zinc-blende GaN (space group F-43m) by r2SCAN+D3(BJ)-ATM → mean electronic dielectric constant ε_∞ 5.505, n_∞ (orientational average) 2.346, double refraction (n_e − n_o) 0.000 [measured: electronic permittivity 5.35 (zinc blende, single crystal, 300 K), refractive index 2.3 (sphalerite, 298 K, average between LO phonon and gap (n infinity))]
rhombohedral MgGa₂HfO₆ (space group R3) by AK13 → mean electronic dielectric constant ε_∞ 3.705, n_∞ (orientational average) 1.925, double refraction (n_e − n_o) -0.044
tetragonal Li₂Be₂PBi (space group P4mm) by AK13 (remark: doubtful) → mean electronic dielectric constant ε_∞ 9.074, n_∞ (orientational average) 3.012
tetragonal BeHg₂MgTe₄ (space group I4̄) by PBEsol (remark: doubtful) → mean electronic dielectric constant ε_∞ 10.02, n_∞ (orientational average) 3.166
tetragonal BiAlO₃ (space group P4mm) by PBEsol → mean electronic dielectric constant ε_∞ 5.859, n_∞ (orientational average) 2.421, double refraction (n_e − n_o) -0.348
rhombohedral SrMg₂P₂O₈ (space group R3̄) by LDA → mean electronic dielectric constant ε_∞ 2.878, n_∞ (orientational average) 1.697, double refraction (n_e − n_o) -0.001
tetragonal K₂MgI₄ (space group I4/mmm) by PBEsol → mean electronic dielectric constant ε_∞ 3.445, n_∞ (orientational average) 1.856, double refraction (n_e − n_o) -0.034
orthorhombic Rb₄Au₄Se₃S (space group Imm2) by r2SCAN → mean electronic dielectric constant ε_∞ 4.326, n_∞ (orientational average) 2.080
rhombohedral K₂BaSrI₆ (space group R3) by r2SCAN → mean electronic dielectric constant ε_∞ 2.904, n_∞ (orientational average) 1.704, double refraction (n_e − n_o) 0.000
orthorhombic ordered Hg₀.₂₅Zn₀.₇₅Te (space group Pmm2) by PBEsol (remark: doubtful) → mean electronic dielectric constant ε_∞ 10.64, n_∞ (orientational average) 3.261
MgGeSe2 (space group P-3m1) by PBEsol (remark: doubtful) → mean electronic dielectric constant ε_∞ 13.91, n_∞ (orientational average) 3.730
NaCl-type thallium bromide by PBEsol → mean electronic dielectric constant ε_∞ 5.374, n_∞ (orientational average) 2.318, double refraction (n_e − n_o) 0.000 [measured: TlBr (Pm-3m): electronic permittivity 5.4 (table mostly at 300 K); TlBr (cubic, Pm-3m): refractive index 2.418 (at 589 nm)]
triclinic CsSnTeS₂ (space group P1) by r2SCAN → mean electronic dielectric constant ε_∞ 5.066, n_∞ (orientational average) 2.251
tetragonal LiCd₂GaTe₄ (space group I4̄2m), under 3 GPa by N12 → mean electronic dielectric constant ε_∞ 7.773, n_∞ (orientational average) 2.788
rhombohedral NaBa₂AgBr₆ (space group R3) by r2SCAN+D3(BJ)-ATM → mean electronic dielectric constant ε_∞ 3.126, n_∞ (orientational average) 1.768, double refraction (n_e − n_o) -0.022
orthorhombic Ca₂Mg₂SeS₃ (space group Amm2) by LDA → mean electronic dielectric constant ε_∞ 5.347, n_∞ (orientational average) 2.312
ZnGaAlSO3 (space group P1) by PBEsol → mean electronic dielectric constant ε_∞ 4.107, n_∞ (orientational average) 2.027
triclinic Be₂Al₂Si₂P₃N₃ (space group P1) by PBEsol (remark: doubtful: differences from other cells or methods may come from unequal k-meshes, smearings or other settings) → mean electronic dielectric constant ε_∞ 8.947
pyrochlore lutetium titanate by r2SCAN+D3(BJ)-ATM → mean electronic dielectric constant ε_∞ 5.473, n_∞ (orientational average) 2.339, double refraction (n_e − n_o) 0.000
chalcopyrite MgSiP2 (space group I-42d), +1.5% shear strain between [100] and [001] by r2SCAN+D4 → mean electronic dielectric constant ε_∞ 7.719, n_∞ (orientational average) 2.778 [measured: unstrained MgSiP2 (I-42d): electronic permittivity 7.622 (single crystal, along c, ellipsometry)]
ZnSnTeO6 (space group P312), on the lattice of CdSnTeO6 by PBEsol+D3(BJ)+U → mean electronic dielectric constant ε_∞ 4.367, n_∞ (orientational average) 2.090
cubic Cs₂SrCdCl₆ (space group Fm3̄m) by AK13 → mean electronic dielectric constant ε_∞ 2.412, n_∞ (orientational average) 1.553, double refraction (n_e − n_o) 0.000
rhombohedral Ga₃ScO₆ (space group R3̄) by r2SCAN+D3(BJ)-ATM → mean electronic dielectric constant ε_∞ 4.202, n_∞ (orientational average) 2.050, double refraction (n_e − n_o) -0.030
orthorhombic mercuric fluoride (space group Pnma) by r2SCAN → mean electronic dielectric constant ε_∞ 3.787, n_∞ (orientational average) 1.946
cubic Cd₄SiGeO₈ (space group F4̄3m) by LDA (remark: doubtful) → mean electronic dielectric constant ε_∞ 4.714, n_∞ (orientational average) 2.171
Si2Se3O (space group C2) by PBEsol → mean electronic dielectric constant ε_∞ 5.545, n_∞ (orientational average) 2.355
trigonal RbGeSbI₆ (space group P312) by r2SCAN → mean electronic dielectric constant ε_∞ 4.675, n_∞ (orientational average) 2.162
La3Tl3S3TeSe2 (space group Cm) by PBEsol → mean electronic dielectric constant ε_∞ 8.072, n_∞ (orientational average) 2.841
monoclinic RbTaSCl₄ (space group C2) by r2SCAN → mean electronic dielectric constant ε_∞ 3.228, n_∞ (orientational average) 1.797
tetragonal ordered In₀.₅Al₀.₅P (space group P4̄m2), (100)-plane biaxial strain: +3%, cell clamped out of plane by PBEsol (remark: doubtful) → mean electronic dielectric constant ε_∞ 10.00, n_∞ (orientational average) 3.162 [measured: In0.5Al0.5P (alloy, F-43m): refractive index 2.9251 (film, at 1735.21 nm, spectroscopic ellipsometry at 1.735 µm)]
rhombohedral CdIn₂SnO₆ (space group R3), uniaxially strained by +3% along [11̄00], zero transverse strain by PBEsol (remark: doubtful) → mean electronic dielectric constant ε_∞ 5.376, n_∞ (orientational average) 2.319
orthorhombic YInSe₃ (space group Pnma) by GAM (remark: doubtful) → mean electronic dielectric constant ε_∞ 10.28, n_∞ (orientational average) 3.205